Simulation summary

Task: estimate the r²SCAN result for Se$_{3}$Sr$_{4}$ in R$\bar{3}$m.
Answer: bulk modulus 34 GPa

Task: estimate the HSE result for Co$_{2}$Si$_{2}$Zr in I4/mmm (uniaxial [100] strain of -2%).
Answer: density of states within about 0.2 eV of the Fermi level 0.285 states/eV per atom

Q: What does r²SCAN give for La3TaS7 in Cmcm (remark: doubtful)?
A: The electron effective mass is 0.50 electron masses.

Task: estimate the r²SCAN result for Mg$_{3}$O$_{8}$P$_{2}$ in Cmce ((001) biaxial strain, ε$_{∥}$ = +2%, ε$_{⊥}$ = 0).
Answer: electron effective mass 0.44 electron masses

Task: estimate the r²SCAN result for AuPt in Pm$\bar{3}$m.
Answer: density of states within about 0.2 eV of the Fermi level 0.759 states/eV per atom and mean Fermi velocity 4.497 10⁵ m/s

Task: estimate the SCAN+rVV10 result for Ta in Pm$\bar{3}$n.
Answer: calculated band gap 0.00 eV
When Ta (Im-3m) is measured, the band gap is 0 eV (a metal, no gap).

Task: estimate the HSE result for Mn2Hg3Se2Te3 in C2/m.
Answer: magnetic moment 0.66 μB per atom

Q: What does GGA-PBEsol give for calcite-type BFeO$_{3}$ (uniaxial [0001] strain of +1%)?
A: The calculated smallest direct gap is 0.616 eV.

Q: What does HSE give for Be$_{2}$F$_{8}$K$_{2}$Sr in R$\bar{3}$m?
A: The calculated smallest direct gap is 9.567 eV.

Task: estimate the PET-OMat-S (machine-learned potential) result for Fe$_{7}$Mn in I4/mmm (shear strain of +1.8% between the [100] and [001] directions).
Answer: energy relative to the unstrained cell 1.261 meV/atom and shear stress 1.933 GPa

Task: estimate the PBEsol+D3(BJ) result for AgSn in P4mm (remark: doubtful: it includes the strain energy of another functional's geometry).
Answer: formation energy 0.02 eV per atom

Q: What does HSE give for FeMn$_{3}$Ni$_{6}$Pd$_{2}$ in Pmm2?
A: The density of states within about 0.4 eV of the Fermi level is 0.276 states/eV per atom, the spin polarisation near the Fermi level is -30.88 % and the largest spin moment on one atom is 4.043 μB.

Q: What does HISS give for ordered Cd$_{0.2}$Mg$_{0.8}$Se$_{0.6}$Te$_{0.4}$ in Cm?
A: The volume is 29.2 Å³ per atom.

Task: estimate the optPBE-vdW result for CaSiZn in P6$_{3}$/mmc (-0.75% equibiaxial strain in (0001)).
Answer: volume 21.2 Å³ per atom

Q: What does TASK give for AgGaSe$_{2}$ in P$\bar{4}$m2?
A: The calculated band gap is 1.00 eV.
When AgGaSe2 (I-42d) is measured, the band gap is 1.83 eV (direct).

Task: estimate the r2SCAN+D3(BJ)-ATM result for K$_{2}$Tl$_{3}$ in I4/mmm.
Answer: volume 37.6 Å³ per atom

Task: estimate the r2SCANh result for SrCaPb in Pnma.
Answer: calculated band gap 0.93 eV

Task: estimate the GGA-PBEsol result for Co$_{2}$NiPdRu$_{4}$ in Amm2.
Answer: density of states within about 0.2 eV of the Fermi level 1.320 states/eV per atom, spin polarisation near the Fermi level -1.90 % and largest spin moment on one atom 1.142 μB

Task: estimate the GGA-PBEsol result for Na2ScSbS4 in P2/m (remark: without LO-TO splitting).
Answer: highest zone-center phonon 298 cm⁻¹

Q: What does r²SCAN give for full-Heusler Cu$_{2}$MnSn (noncollinear tetrahedral spin configuration)?
A: The largest spin moment on one atom is 3.929 μB.
Experimentally, Cu2MnSn (Heusler, Fm-3m) has an ordered moment of 4.1 μB (for Mn).

Q: What does HLE16 give for CuNbO$_{3}$ in P2$_{1}$/c (remark: doubtful)?
A: The hole mass (harmonic mean over directions) is 2.971 m_e.

Task: estimate the GW (G0W0@r2SCAN) result for HfO$_{2}$ in Pbcn (uniaxial [001] strain of -1.5%).
Answer: calculated smallest direct gap 6.827 eV
In the lab, unstrained HfO2 (phase not stated) shows a smallest direct gap of 5.9 eV.

Q: What does GGA-PBEsol give for fcc Ag?
A: The elastic constant C44 is 53.32 GPa, the Poisson's ratio (Hill average) is 0.367, the longitudinal speed of sound in a polycrystal is 3.922 km/s, the transverse speed of sound in a polycrystal is 1.800 km/s and the elastic Debye temperature is 236.6 K.
In the lab, it shows a C44 of 46.1 GPa (fcc, 298 K), a Poisson's ratio of 0.38 (bulk), a longitudinal speed of sound of 3650 m/s, or 3.65 km/s (298 K), a transverse speed of sound of 1.59 km/s (polycrystal, 293 K) and a Debye temperature of 215 K (fcc, 298 K).

Q: What does GGA-PBEsol give for HfMn$_{3}$Zn$_{8}$ in P3m1?
A: The density of states within about 0.4 eV of the Fermi level is 0.631 states/eV per atom, the spin polarisation near the Fermi level is -60.07 % and the largest spin moment on one atom is 3.477 μB.